NaCl-type ZnTe by SCAN -> volume per atom 22.9 Å³/atom [lab value: ZnTe (F-43m): volume 28.08 Å³/atom (diffraction)]
hexagonal WC (space group P-6m2), -1.5% biaxial strain in the (0001) plane by GGA-PBE -> volume per atom 10.3 Å³/atom [lab value: unstrained WC (P-6m2): volume 10.32 Å³/atom (diffraction)]
GeTi3O8 (space group P312, #149), -3% strain applied along the [0001] axis by PET-OMat-S+D3(BJ) (machine-learned potential) -> volume per atom 22.1 Å³/atom
Ga6N5P (space group Cm), +1.5% uniaxial strain along [010] by GGA-PBEsol -> maximum distance from P to its first-shell neighbors 2.264 Å, average lateral strain -0.360 %
Sn4S3Se (space group Imm2, #44), -3% strain applied along the [100] axis by rev-vdW-DF2 -> a 4.009 Å, cell length b 8.422 Å, unit-cell parameter c 11.61 Å, density 5.510 g/cm^3, average nearest-neighbor distance 2.644 Å, shortest S–neighbor distance in the first coordination shell 2.611 Å
Al3GaCdZnO8 (space group R3m, #160) by MACE-MPA-0 (machine-learned potential) -> volume per atom 10.5 Å³/atom
Sr2PtO2S2 (space group I4/mmm) by GGA-PBE -> N(E) within ~0.2 eV of E_F 0.589 states/eV per atom
TaAlO4 (space group C2/m, #12), +3% strain applied along the [010] axis by PET-MAD-S 1.6 (machine-learned potential) -> E(ε) − E(0) 9.399 meV per atom, uniaxial normal stress (compression negative) 8.497 GPa
Y2TaNbO8 (space group P-4m2), -1% biaxial strain in the (100) plane by GGA-PBEsol -> E(ε) − E(0) 3.302 meV per atom, mean in-plane normal stress in the tension-positive convention -3.361 GPa
PdCoSi2 (space group P21/m), +2.25% uniaxial strain along [100] by GGA-PBE -> maximum distance from Si to its first-shell neighbors 2.597 Å, average lateral strain -0.901 %
Na12In2CuAgO8 (space group Amm2) by GGA-PBEsol (remark: doubtful: it includes the strain energy of another functional's geometry) -> enthalpy of formation -1.07 eV atom⁻¹
TiZrN2 (space group P-6m2, #187), -0.75% equibiaxial strain in (0001) by GGA-PBEsol -> a 3.025 Å, unit-cell parameter c 5.274 Å, density 6.638 g/cm^3, average nearest-neighbor distance 2.168 Å, shortest Ti–neighbor distance in the first coordination shell 2.146 Å, maximum distance from Ti to its first-shell neighbors 2.146 Å
Fe3Sn (space group P63/mmc), on the lattice of Fe3Ge by optB86b-vdW -> N(E) within ~0.2 eV of E_F 0.725 states/eV per atom, electron spin polarization in an energy window around E_F -34.31 %, largest on-site spin moment 1.993 μB [lab value: unstrained Fe3Sn (D0_19, P63/mmc): ordered moment 2.27 μB (for Fe, 77 K)]
Co3LiK2F12 (space group C2/m, #12) by r²SCAN -> calculated band gap on the k-point mesh, which may exceed the true gap (0 if below 0.1 eV) 1.22 eV
ScAlO3 (space group R3c), -1.6% biaxial strain in the (0001) plane by DFT-LDA -> E(ε) − E(0) 8.072 meV per atom, mean in-plane normal stress in the tension-positive convention -8.453 GPa
Pd2Co3 (space group I4/mmm, #139), spin-polarized, FM by DFT-LDA -> net magnetization 1.19 μ_B/atom